Formula & Space group & Case & Method & Remark & Result & experiment \\
\hline
FrRbLuInI$_{6}$ & #216 & - & LDA (VWN) & - & hole effective mass m$_{h}$* harmonically averaged over directions 0.491 m₀ & - \\
CNNbTa & No. 164 & - & HSE06 & - & computed energy gap 0.00 eV & - \\
Al$_{3}$BNi$_{8}$ & No. 89 & - & LAK & - & electronic density of states near the Fermi level (within about 0.4 eV) 0.676 states/eV per atom & - \\
TaCu & P-6m2 & on the lattice of TaAl & HSE06 & - & electronic density of states near the Fermi level (within about 0.2 eV) 0.474 states/eV per atom; Fermi-surface average of v$_{F}$ 5.365 10⁵ m/s & - \\
C$_{3}$Cd$_{2}$N$_{6}$Zn & No. 12 & - & PBEsol & - & static dielectric constant 14.2 & - \\
Ag$_{2}$CdSe$_{4}$Sn & No. 121 & - & optB86b-vdW & - & mean atomic volume 28.1 Å³ per atom & - \\
HgK$_{2}$Se$_{4}$Sn & No. 121 & at p = 1 GPa & LC-ωPBE & - & computed energy gap 7.05 eV & HgK2Se4Sn (tetragonal) at ambient pressure: band gap = 2.01 eV \\
defect chalcopyrite cadmium gallium sulfide & - & - & LDA & - & electron effective mass 0.21 m₀ & electron mass = 0.21 m_e (single crystal, along c, 10 K, analysis of measured exciton spectra) \\
Al$_{3}$Hf$_{2}$Ru & No. 166 & - & LDA & - & electronic density of states near the Fermi level (within about 0.2 eV) 0.806 states/eV per atom & - \\
AsF$_{6}$O$_{2}$P & No. 2 & at p = 4 GPa & r2SCAN+rVV10 & - & computed smallest direct gap 5.892 eV & - \\
CuIr$_{2}$Rh$_{2}$RuW$_{2}$ & No. 21 & - & PBEsol & - & mean atomic volume 13.9 Å³ per atom & - \\
AsCu$_{3}$S$_{4}$ & No. 121 & +3% strain along the [100] axis, no transverse cell relaxation & HSE06 & doubtful & computed smallest direct gap 1.161 eV & unstrained AsCu3S4 (I-42m): band gap = 1.2 eV \\
BaN$_{2}$Sn & No. 129 & - & PBEsol & - & formation energy from the elements -0.33 eV/atom & - \\
Mo2Ru3Ni & P3m1 & +1.5% shear strain between [11-20] and [1-100] & PBEsol & without LO-TO splitting & highest-frequency Γ mode without LO–TO splitting 257 cm⁻¹ & - \\
GaOPS$_{3}$ & No. 1 & - & PBEsol & doubtful: two programs disagree under PBEsol & hole effective mass m$_{h}$* harmonically averaged over directions 1.248 m₀ & - \\
BaLu$_{2}$S$_{4}$ & No. 227 & - & MACE-MPA-0 (machine-learned potential) & - & formation energy from the elements -1.99 eV/atom & - \\
α-N & Pa-3 & at 3 GPa & SevenNet-0+D3(BJ) (machine-learned potential) & doubtful: the result may have an error that comes from the set-up or the analysis & lowest zone-centre optic mode frequency (negative when imaginary) 71.93 cm⁻¹ & - \\
LaLiOSe & P4/nmm & - & PBEsol & - & electron effective mass 0.46 m₀ & - \\
Nb$_{4}$Pd & No. 12 & - & LDA (VWN) & - & electronic density of states near the Fermi level (within about 0.2 eV) 0.898 states/eV per atom & - \\
AuRhTi$_{4}$ & No. 123 & - & r2SCAN+SOC & - & mean atomic volume 16.1 Å³ per atom & - \\
BaSnSr & No. 216 & - & MS-PBEl & - & formation energy from the elements -0.61 eV/atom & - \\
CaSe$_{2}$ & No. 63 & - & TM & - & electronic density of states near the Fermi level (within about 0.2 eV) 0.433 states/eV per atom & - \\
KNaCdSn & F-43m & - & PBEsol & - & B$_{0}$ 26 GPa & - \\
Ta$_{2}$TiW & No. 225 & lattice parameters set to Ta$_{2}$WRu values & rSCAN & doubtful & Fermi-surface average of v$_{F}$ 4.943 10⁵ m/s & - \\
B$_{2}$BeC$_{2}$ & No. 58 & - & HSE06 & - & mean atomic volume 7.4 Å³ per atom & - \\
Hg$_{3}$I$_{3}$P & No. 6 & - & PET-OMAD-S (machine-learned potential) & - & lowest zone-centre optic mode frequency (negative when imaginary) 17.63 cm⁻¹ & - \\
Co$_{3}$IrNb$_{4}$ & No. 139 & uniaxial strain ε = -3% along [110] & r2SCAN & without LO-TO splitting & highest-frequency Γ mode without LO–TO splitting 276 cm⁻¹ & - \\
AuPd & No. 141 & lattice parameters set to AuCu values & WC & - & electronic density of states near the Fermi level (within about 0.2 eV) 0.620 states/eV per atom; Fermi-surface average of v$_{F}$ 4.378 10⁵ m/s & - \\
CuTe$_{2}$Tl & No. 122 & -1% equibiaxial strain in (001) & PET-MAD-S 1.6 (machine-learned potential) & - & energy relative to the unstrained structure 0.931 meV per atom; mean in-plane stress σ$_{∥}$ (positive = tensile) -0.470 GPa & - \\
AsSeCl & P21/m & - & HSE06+D3(BJ) & - & mean atomic volume 23.6 Å³ per atom & - \\
In$_{3}$N$_{7}$Sc$_{4}$ & No. 160 & - & PET-OMat-S+D3(BJ) (machine-learned potential) & without LO-TO splitting & highest-frequency Γ mode without LO–TO splitting 629 cm⁻¹ & - \\
Cd$_{3}$SSe$_{3}$TeZn$_{2}$ & No. 8 & uniaxial strain ε = +2% along [010] & r2SCAN & - & energy relative to the unstrained structure 1.758 meV per atom; tension-positive uniaxial stress 1.053 GPa & - \\